Simulation summary

* 1T-TaS2 [P-3m1], Bi substituting for Ta, 25% Bi: r²SCAN density of states within about 0.4 eV of the Fermi energy 0.330 states/eV per atom
* ordered CdS₀.₅Se₀.₅ [P3m1, no. 156]: PBE single-crystal elastic constant C44 13.61 GPa, Poisson's ratio νH in the Hill approximation 0.353, polycrystalline P-wave velocity 3.727 km/s, transverse wave speed cT in a polycrystalline solid 1.777 km/s, θD from the mean sound velocity 196.3 K
* bcc tantalum metal: SCAN density of states within about 0.4 eV of the Fermi energy 1.250 states/eV per atom, free-carrier plasma energy averaged over all directions 9.320 eV, orientation-averaged ρλ product 4.075 10⁻¹⁶ Ω m²; vs lab value: plasma energy = 7.2 eV (295 K, Drude fit)
* (11-20) hexagonal molybdenum monophosphide surface, 6.4 Å thick layer: PBEsol work function Φ 4.61 eV
* (11-20) AgCuAl surface [R3m, no. 160], 7.2 Å thick layer: PET-MAD-S 1.6 (machine-learned potential) specific surface energy 1.12 J m-2
* Ga5P3As2 [R3m]: PBEsol calculated lowest direct bandgap 1.027 eV; vs lab value: GaP0.6As0.4 (alloy, F-43m): smallest direct gap = 2.16 eV (polycrystal, 1e+17 carriers per cm³, 300 K, electroreflectance)
* silicon dioxide, thin film exposing the (001) face, with a thickness of about 9 Å: r²SCAN conduction band minimum below the vacuum level 4.18 eV
* (010) B₄N₃P surface [Cm, no. 8], 6.8 Å thick layer: HSE06@PBE conduction band minimum below the vacuum level 3.04 eV
* SnBiSbTe₄, neutral tellurium-on-bismuth antisite defect in a sheet, 28-site supercell: PBE work function Φ 4.74 eV
* Ga₂AlN₃ [P3m1, no. 156]: PBEsol a 3.154 Å, lattice constant c 7.725 Å, density 5.200 g/cm³, mean NN distance 1.919 Å, separation of the closest pair of atoms 1.889 Å
* (0001) Mg₂Pt₃O₈ surface [R-3m, no. 166], 4.8 Å thick layer: PBEsol conduction band minimum below the vacuum level 2.78 eV
* ordered Sn₀.₃₇₅Si₀.₁₂₅Ge₀.₅ [P-43m, no. 215]: r²SCAN (remark: doubtful) density of states within about 0.4 eV of the Fermi energy 0.029 states/eV per atom
* 2-manganese tetraphosphide: SCAN calculated max. energy gap near EF 0.666 eV, calculated electronic gap between occupied and empty levels 0.666 eV; vs lab value: MnP4 (monoclinic 8-layer (8L), C2/c): band gap = 0.28 eV (single crystal, thermal gap, twice the resistivity activation energy, resistivity vs temperature)
* MnFeTi₄O₈ [F-43m, no. 216]: PBE (remark: doubtful) net spin moment 0.40 μB/atom
* Pb₄SnS₂Se₃ [C2/m, no. 12], neutral oxygen interstitial defect, 30-site supercell: r²SCAN calculated max. energy gap near EF 0.351 eV, calculated electronic gap between occupied and empty levels 0.351 eV
* Cd₄ZnSe₄S [Cm, no. 8]: PET-OMAD-S (machine-learned potential) B0 54 GPa
* spinel cadmium gallium oxide [Fd-3m, no. 227]: HSE06 calculated max. energy gap near EF 3.413 eV, calculated electronic gap between occupied and empty levels 3.413 eV; vs lab value: band gap = 3.5 eV (powder, diffuse reflectance)
* NbW₃Se₈ [Pmm2, no. 25]: LDA density of states within about 0.4 eV of the Fermi energy 0.301 states/eV per atom
* Ti3MoN2 [Imm2]: r²SCAN volume per atom 12.5 Å^3/atom
* (11-20) ordered InP₀.₅As₀.₅ surface [P3m1, no. 156], 8.4 Å thick layer: r2SCAN+D3(BJ) IP 5.47 eV
* (10-10) In₃Al₃SbP₂As₃ surface [P31m, no. 157], 12.4 Å thick layer: HSE06@PBE IP 5.43 eV
* K3NbO8 [I-42m], Na substituting for K (8-fold site), 1 in 12: SCAN calculated max. energy gap near EF 3.310 eV, calculated electronic gap between occupied and empty levels 3.310 eV
* ordered Ge₀.₃₇₅Si₀.₆₂₅ [P3m1, no. 156], aluminum substitutional on germanium (site 3 of 3), site fraction 1/12: PBE ΔE_sub 0.53 eV
* InCu3O2 [R-3m], (0001) surface, 13.1 Å film: PBE calculated lowest direct bandgap 0.404 eV